DFT results

PBEsol gives Sc₂Ge₄TaNbO₁₆ (C2, monoclinic) a volume per atom of 10 A^3/atom.
PET-MAD-S 1.6 (machine-learned potential) gives the (100) facet of PbCd₄Se₅ (Imm2, orthorhombic) (film thickness 4.4 Å) an E_surf of 0.3 J/m^2.
PBEsol predicts that the (110) facet of CoPt₂Ni (Pmmm, orthorhombic) (film thickness 8.6 Å) has a WF of 5.4 eV.
PBE+D3(BJ) predicts that the (112̄0) facet of InBP₂ (R3m, rhombohedral) (film thickness 5.4 Å) has an ionisation energy of 4.2 eV.
PBE+D3 predicts that SnGeSe₄ (C2/m, monoclinic) (remark: doubtful: it includes the strain energy of another functional's geometry) has a formation energy of -0.2 eV atom⁻¹.
MACE-MPA-0 (machine-learned potential) predicts that the (101) facet of L1₀-ordered AuAg (film thickness 12.0 Å) has an E_surf of 0.7 J/m^2.
PBEsol gives the (112̄0) facet of AuCuSn₂ (P6̄m2, hexagonal) (film thickness 10.6 Å) a WF of 4.4 eV.
rVV10 predicts that a 2D sheet of SnO (tin monoxide) (Pmn2₁, orthorhombic) (4 monolayers) has a cleavage energy of 0.4 J/m^2.
SevenNet-l3i5 (machine-learned potential) predicts that FeCoSi₄ (R3̄m, rhombohedral) has a bulk modulus of 175 GPa.
PBE+D3(BJ) gives AlGa₃Te₂Se₂ (P3m1, trigonal) a formation energy of -0.4 eV atom⁻¹.
HSE06@PBE gives vacancy-ordered double perovskite cesium hexachlorostannate (Fm3̄m, cubic) a calculated Eg of 4.0 eV. In the lab, it shows an optical gap of 4.89 eV (powder, diffuse reflectance).
PBE predicts that the (112̄0) facet of MgSnAs₂ (R3m, rhombohedral) (film thickness 4.3 Å) has an E_vac − E_CBM of 4.1 eV.
PBE gives the (100) facet of HfSi₄C₅ (I4̄, tetragonal) (film thickness 3.5 Å) a calculated Eg of 0.0 eV.
r²SCAN gives bcc sodium a lattice parameter a of 4.209 Å, a crystallographic density Dx of 1.024 g/cm3, a mean distance to the closest neighbouring atom of 3.645 Å and an average distance between Na and its 8 nearest neighbours of 3.645 Å. In the lab, it shows a = 4.225 Å and a density of 0.97 g/cm³ (bcc).
PBEsol gives the (100) surface of ThOSe (P4/nmm) (10.0 Å film) an ionisation energy of 4.2 eV.
PBE gives the (112̄0) facet of alpha-sodium cobalt oxide (film thickness 5.9 Å) a WF of 3.4 eV.
HSE06@PBE gives a 2D sheet of Bi₄SeS₅ (Pm, monoclinic) (1L nanosheet) a calculated lowest direct band-gap energy E_dir of 1.927 eV.
LDA predicts that La₂CoIn₈ (P4/mmm, tetragonal) has an electronic DOS in a window of about ±0.4 eV centered on the Fermi energy of 0.461 states/eV per atom.
SevenNet-0 (machine-learned potential) predicts that a neutral Se-on-Te antisite (next to 3 Cd and 1 Zn) in Cd5ZnSe3Te3 (Cm) (36-atom cell, from the pure elements) has a defect formation enthalpy ΔHf of -0.3 eV.
LDA gives Mg₂CdZnS₄ (Pm, monoclinic) a volume per atom of 22 A^3/atom.
HSE06@PBE predicts that the (010) surface of ZnSiS3 (Cc) (16.7 Å film) has a calculated Eg of 2.8 eV.
r²SCAN gives Li₂PdGa (F4̄3m, cubic) (remark: doubtful: it includes the strain energy of another functional's geometry) a formation energy of -0.5 eV atom⁻¹.
PBEsol predicts that the Va_Li⁰ defect (next to 3 Ge, 4 Hg, 4 Li and 3 Mg) in Li₄MgHg₂Ge (R3m, rhombohedral) (32 atoms per supercell) has an electronic DOS in a window of about ±0.4 eV centered on the Fermi energy of 0.267 states/eV per atom.
PBEsol gives Ti3Cr2N5 (R-3m) (remark: not the ground state; doubtful: it includes the strain energy of another functional's geometry) a formation energy of -1.4 eV atom⁻¹.